In experiments on SiC (F-43m), the Poisson's ratio is 0.14 (3C (β)), the Vickers hardness is 2540 kgf/mm² (β, polycrystal, CVD, 1 kg load), the longitudinal speed of sound is 11.2 km/s (cubic) and the Debye temperature is 1200 K (3C). In experiments on SiC (phase not stated), the transverse speed of sound is 7220 m/s (ceramic, sintered, high density plate, ultrasound). With DFT-PBE, we obtain for beta-carborundum a VRH Poisson's ratio of 0.152, a Vickers hardness predicted by an empirical model of 29.09 GPa, a longitudinal wave velocity of the polycrystalline aggregate of 12.15 km s⁻¹, an aggregate shear-wave velocity VS of 7.783 km s⁻¹ and a Debye characteristic temperature from elastic data of 1164 K.

Calculations on In5Al2NAs6 (space group Imm2) with PET-OMAD-S+D3(BJ) (machine-learned potential) yield a shear modulus (VRH average) of 29.24 GPa, a VRH Young's modulus of 77.01 GPa, a VRH Poisson's ratio of 0.317, a Vickers hardness predicted by an empirical model of 4.415 GPa, a longitudinal wave velocity of the polycrystalline aggregate of 4.477 km s⁻¹ and an aggregate shear-wave velocity VS of 2.318 km s⁻¹.

Experiment gives Ge (Fd-3m) a volume of 22.64 Å³/atom (298 K, diffraction). Calculations on Ge (space group Ia-3) with WC yield a cell volume per atom of 21.0 Å³/atom.

Calculations on α-MnS (space group Fm-3m) with WC (remark: not the ground state) yield a net magnetic moment μ of 2.21 μ_B/atom.

Calculations on YCr2Fe10 (space group Immm) with DFT-PBE yield a cell volume per atom of 12.6 Å³/atom.

Calculations on anti-Ruddlesden-Popper Sr4P2O (space group I4/mmm) (+4.5% biaxial strain in the (001) plane) with revPBE+D3(BJ) yield an average electron effective mass of 0.33 m0.

Calculations on half-Heusler titanium cobalt antimonide (+2.4% biaxial strain parallel to (111), zero out-of-plane strain) with DFT-PBE yield a strain-induced change in total energy of 18.02 meV/atom and a mean in-plane stress (negative in compression) of 6.941 GPa.

Calculations on Na3V6N11 (space group P4bm) (+1.2% biaxial strain in the (100) plane) with r²SCAN+D3(BJ) yield a computed energy band gap of 1.02 eV.

Experiment gives AlN (P63mc) a formation enthalpy of -76.1 kcal/mol (298 K, dissociation pressure). Calculations on wurtzite aluminium nitride (space group P6_3mc) with WC (remark: doubtful: it includes the strain energy of another functional's geometry) yield a ΔHf of -1.54 eV atom⁻¹.

With DFT (r2SCAN), we obtain for Pb2TiRuO6 (space group P4/mmm) a net magnetic moment μ of 0.20 μ_B/atom.

Measurements on unstrained Mg3Sb2 (P-3m1) find a shear modulus of 15.7 GPa (resonant ultrasound spectroscopy) and a Young's modulus of 41 GPa (approximate value). Calculations on trimagnesium diantimonide (space group P-3m1) (in the unit cell of Mg3Bi2) with PET-OMAD-S (machine-learned potential) yield a shear modulus (VRH average) of 12.10 GPa, a VRH Young's modulus of 32.45 GPa, a C11 of 63.03 GPa, a C12 of 29.68 GPa, a C13 of 15.50 GPa and a C33 of 60.08 GPa.

When unstrained RbAgF3 (I4/mcm) is measured, the volume is 16.94 Å³/atom (diffraction). With DFT-PBEsol, we obtain for RbAgF3 (space group Pm-3m) (+1% strain applied along the [111] axis) a cell volume per atom of 16.3 Å³/atom.